Calculated properties

compound, space group, case, measured, method, result
hexagonal WC, P-6m2, -, "formation enthalpy = -41 kJ/mol, or -0.212 eV/atom (hexagonal)", r2SCAN+rVV10, ΔE_f -0.21 eV/atom
monoclinic Na₂H₂S₃O₁₀F₂, "C2, No. 5", -, -, an optimally tuned hybrid, calculated band gap 11.04 eV
monoclinic Sn₂FeFrO₆, "Cm, No. 8", -, -, r2SCAN+U, net magnetization 0.00 μB/atom
orthorhombic AlAu₂La, "Cmcm, No. 63", -, -, DFT (PBE), bulk elastic modulus 86 GPa
CaSiN2, I-42d, -, "CaSiN2 (orthorhombic, Pbca): optical gap = 4.16 eV (approximate value, diffuse reflection spectrum)", hybrid DFT (HSE06), calculated band gap 5.40 eV
rhombohedral potassium hexafluoroarsenate, -, -, "volume = 14.17 Å³/atom (291 K, diffraction)", PBE0, atomic volume 15.1 Å3/atom
Li4TiO4, Fmm2, -, -, DFT (r2SCAN), calculated density 2.56 g/cc; energy above the convex hull of competing phases 44 meV per atom; E_coh 5.03 eV/atom
Rb2CuF6, I4/mmm, -, -, DFT (PBE), net magnetization 0.11 μB/atom
cubic BPSe₃, "P2₁3, No. 198", -, -, DFT (r2SCAN), calculated density 2.58 g/cc; energy above the convex hull of competing phases 54 meV per atom; E_coh 3.57 eV/atom
orthorhombic PtCuK₂O₄, "Cmmm, No. 65", -, -, DFT (r2SCAN), atomic volume 13.7 Å3/atom
cubic Rb₃CsF₃, "Pm3̄m, No. 221", -, -, DFT (r2SCAN), modulus of rigidity (G) 10 GPa; E 25 GPa
rhombohedral BeCu₄Sc, "R3m, No. 160", -, -, DFT (r2SCAN), bulk elastic modulus 135 GPa
orthorhombic Ca₃GeO, "Pnma, No. 62", -, -, DFT (PBE), ΔE_f -1.56 eV/atom
orthorhombic SiNH, "Pca2₁, No. 29", -, -, hybrid DFT (HSE06), calculated band gap 6.41 eV
tetragonal CuLaBr₄, "I4₁/amd, No. 141", no spin, -, r2SCAN+rVV10, ΔE_f -1.56 eV/atom
A15 triniobium aluminide, "Pm3̄n, No. 223", -, density = 7.29 g/cm³, DFT (PBE), calculated density 7.24 g/cc; energy above the convex hull of competing phases 37 meV per atom; E_coh 6.28 eV/atom; DOS(E_F) 1.75 per eV per atom